CaScAu2Pb2 (#164) / PBEsol (remark: doubtful: it relaxed to a cell whose proportions differ from the given one's by over 8%) / atomic volume: 23 Å³/atom
Ca2TiSnO6 (Fm-3m) / HSE06 / atomic volume: 12 Å³/atom
SrGdO4 (Cm) / r2SCAN / atomic volume: 15 Å³/atom
CoPd7 (#225) / LDA / atomic volume: 14 Å³/atom
HgZn3Se4 (Amm2) / Stillinger-Weber (force field) / atomic volume: 24 Å³/atom
Ba4As2HBr (#166) / PBEsol / atomic volume: 33 Å³/atom
Co2HfGa (#123) / MACE-MPA-0 (machine-learned potential) / atomic volume: 14 Å³/atom
MnCdZnO3 (#164) / HSE06 (remark: not the ground state) / atomic volume: 11 Å³/atom
Al3P2As (#186) / PET-MAD-S 1.6+D3(BJ) (machine-learned potential) / atomic volume: 21 Å³/atom
PtNi5 (#65) / r2SCAN / atomic volume: 11 Å³/atom
RbCdCl3 (#194), under biaxial strain of +0.75% in the (10-10) plane / PET-OMat-S (machine-learned potential) / atomic volume: 31 Å³/atom [measured: unstrained RbCdCl3 (Pnma): volume = 26.90 Å³/atom (diffraction)]
KAsF4 (#5), under biaxial strain of +1.5% in the (001) plane / PBEsol / atomic volume: 18 Å³/atom
CdPb3Sn2Se4Te2 (#5) / HSE06 / atomic volume: 30 Å³/atom
Li2AlBSe4 (#82) / LDA / atomic volume: 20 Å³/atom
VAu5 (#10), under biaxial strain of +1.5% in the (001) plane / SevenNet-l3i5 (machine-learned potential) / atomic volume: 18 Å³/atom
Nb2GaC MAX phase (P63/mmc) / OFR2 / atomic volume: 14 Å³/atom